First-principles data

* In2Cd [I4/mmm, #139], on the lattice of Hg2Cd: GGA-PBEsol mean density of states in a window of roughly ±0.2 eV centred on EF 0.442 states/eV per atom
* Cu2InScO4 [P2/m, #10]: GGA-PBEsol lowest optical phonon frequency at Γ (imaginary shown as negative) 39.60 cm-1, ⟨ε∞⟩ 5.727, long-wavelength index of refraction (isotropic average) 2.393
* GaAl2B2N5 [R3m, #160]: GGA-PBE hole effective mass (harmonic mean over directions) 0.666 m₀, Voigt–Reuss–Hill shear modulus 102.6 GPa, E_Hill 267.3 GPa, elastic constant C11 336.8 GPa, elastic constant C12 204.2 GPa
* ordered PbS0.5Se0.5 [R-3m, #166], +1.5% shear strain between [1-100] and [0001]: RPBE lowest optical phonon frequency at Γ (imaginary shown as negative) 30.80 cm-1
* CoO [R3m, #160], -2% biaxial strain in the (0001) plane: rigid-ion Morse (force field) (remark: doubtful) strain energy per atom 6.734 meV atom⁻¹, average of the two in-plane principal stresses (tension taken as positive) -4.593 GPa
* ordered Sn0.75Ge0.25Te0.75Se0.25 [R3m, #160]: r²SCAN atomic volume 31.5 Å^3/atom
* TaFe2B4 [Immm, #71]: GGA-PBEsol mean density of states in a window of roughly ±0.2 eV centred on EF 0.561 states/eV per atom, spin polarisation near the Fermi level -55.98 %, maximum spin magnetic moment on a single atom 0.937 μ_B
* ScGaO3 [C2/m], +2.4% biaxial strain in the (010) plane: GGA-PBE computed VBM–CBM gap 3.18 eV
* Ag4SbAs [P4mm]: PET-MAD-S 1.6 (machine-learned potential) Voigt–Reuss–Hill shear modulus 7.43 GPa, E_Hill 21.55 GPa, elastic constant C11 86.14 GPa, elastic constant C12 62.15 GPa, elastic constant C13 61.05 GPa, elastic constant C33 115.6 GPa
* WSSe, two-dimensional crystal, +3% uniaxial strain in its plane, at right angles to a shortest lattice vector: GGA-PBEsol IP 5.42 eV
* tetragonal MoSi2: GGA-PBEsol (remark: without LO-TO splitting) top zone-centre optical mode 438 cm-1; vs experiment: highest zone-centre phonon = 440 cm⁻¹ (Raman scattering)
* CsBe3FeF9 [P1]: r²SCAN magnetic moment per atom 0.29 μB/atom
* MgAl2O4 [R3m, #160]: GGA-PBEsol ΔHf -3.04 eV/atom; vs experiment: MgAl2O4 (Fd-3m): formation enthalpy = -2299.1 kJ/mol (298.15 K, oxide melt solution calorimetry)
* ordered Mg0.5Zn0.5O [R-3m, #166]: GGA-PBEsol computed minimum vertical band gap 2.881 eV; vs experiment: Mg0.5Zn0.5O (alloy, P63mc): band gap = 4.5 eV (film)
* rock-salt ZrC [Fm-3m]: PET-MAD-S 1.6 (machine-learned potential) atomic volume 13.2 Å^3/atom; vs experiment: volume = 12.98 Å³/atom (298 K, diffraction)
* Ta2Si3C5 [P3m1, #156], +1.5% uniaxial strain along [0001], other dimensions held: GGA-PBE mean density of states in a window of roughly ±0.2 eV centred on EF 0.233 states/eV per atom, strain energy per atom 3.464 meV atom⁻¹, uniaxial stress (tension positive) 6.111 GPa
* SbBN2 [C2/m], +1.2% biaxial strain in the (100) plane: B3LYP computed minimum vertical band gap 1.864 eV
* L10 CoNi [P4/mmm], at 10 GPa: GGA-PBEsol lowest optical phonon frequency at Γ (imaginary shown as negative) 219.8 cm-1
* AuTlAsCl [P3m1]: PBE+rVV10L mean density of states in a window of roughly ±0.2 eV centred on EF 0.558 states/eV per atom, avg. Fermi velocity vF 3.119 10⁵ m/s
* Cu8CrO6 [P6_3cm, #185]: PBE+U length of lattice vector a 6.161 Å, lattice parameter c 11.64 Å
* fcc Nb: GGA-PBE mass density 8.241 g/cc, average nearest-neighbor distance 2.980 Å, length of lattice vector a 4.215 Å, minimum pair distance r_min around Nb sites 2.980 Å; vs experiment: Nb (Im-3m): density = 8.57 g/cm³ (at STP)
* NiPt [R-3m, #166], +1.5% shear strain between [0001] and [11-20]: GGA-PBEsol mean density of states in a window of roughly ±0.2 eV centred on EF 1.430 states/eV per atom, avg. Fermi velocity vF 3.402 10⁵ m/s, spin polarisation near the Fermi level -65.93 %, maximum spin magnetic moment on a single atom 0.757 μ_B, strain energy per atom 0.916 meV atom⁻¹, shear stress component 1.474 GPa; vs experiment: unstrained Ni0.5Pt0.5 (alloy, Fm-3m): ordered moment = 0.28 μB (for Ni, magnetic diffuse neutron scattering)
* B1 TaC: RPBE (remark: without LO-TO splitting) top zone-centre optical mode 530 cm-1
* Hf2Zr2C3N [R3m]: GGA-PBEsol atomic volume 12.2 Å^3/atom
* K3Sb [P6_3/mmc, #194]: LDA atomic volume 38.7 Å^3/atom; vs experiment: volume = 42.02 Å³/atom (diffraction)
* Hf2ZrSiO8 [C222, #21]: LAK (remark: doubtful) hole effective mass (harmonic mean over directions) 3.003 m₀
* HfNiSi2 [Pmn2_1, #31], +1% biaxial strain in the (001) plane: LDA (VWN) mean density of states in a window of roughly ±0.2 eV centred on EF 0.295 states/eV per atom
* Al2S3 [R-3c, #167]: GGA-PBE atomic volume 17.6 Å^3/atom
* Ca2AuN [Fm-3m, #225], at 5 GPa: AM05 (remark: doubtful: the gap is so narrow that the bands may be inverted) me* 0.13 m₀
* SbNb2BiO10 [Pm, #6]: GGA-PBEsol (remark: doubtful) mean density of states in a window of roughly ±0.4 eV centred on EF 0.210 states/eV per atom
* InGa5P6 [Cm], +3% biaxial strain in the (001) plane: GGA-PBE (remark: doubtful) ⟨ε∞⟩ 11.48, long-wavelength index of refraction (isotropic average) 3.388
* In5Al2N7 [R-3m, #166]: GGA-PBE atomic volume 11.7 Å^3/atom